First-principles data

| Crystal | Space group | Case | Method | Average volume per atom [A^3/atom] | observed |
|---|---|---|---|---|---|
| CdCoO3 | P4/mmm | - | PBEsol | 10 | - |
| magnesium zinc oxide (Mg₂ZnO₃) | C2/m, No. 12 | ordered, space group C2/m, 44% unlike pairs | r2SCAN | 9 | - |
| tin oxide (SnO₂) | P6₂22, No. 180 | - | CHGNet 0.3.0 (machine-learned potential) | 23 | SnO2 (P42/mnm): volume 11.97 Å³/atom (diffraction) |
| titanium oxide (TiO₂) | Fd3̄m, No. 227 | - | MACE-MPA-0 (machine-learned potential) | 25 | TiO2 (P42/mnm): volume 10.41 Å³/atom (diffraction) |
| SiGe | Pmm2 | +0.8% biaxial strain in the (001) plane | PBE | 22 | - |
| Pb-Bi compound Pb₁₁Bi | Pmm2, No. 25 | - | PBEsol | 30 | - |
| ordered Sn₀.₁₂₅Si₀.₈₇₅ | P4̄3m, No. 215 | - | PBE | 22 | - |
| Ca₂Mg₂OF₆ | Pmmn, No. 59 | -1% (001) biaxial strain | MACE-MPA-0 (machine-learned potential) | 13 | - |
| Ir-Pd compound Ir₂Pd | I4/mmm, No. 139 | +0.8% (001) biaxial strain | PET-OMat-S (machine-learned potential) | 15 | - |
| GeC | R3̄m, No. 166 | under an applied pressure of 3 GPa | PBE+D3 | 15 | - |
| HfZr2Al | Fm-3m | - | PBE | 21 | - |
| Ba₂Ti₂N₃F₃ | Cm, No. 8 | - | PET-MAD-S 1.6 (machine-learned potential) | 14 | - |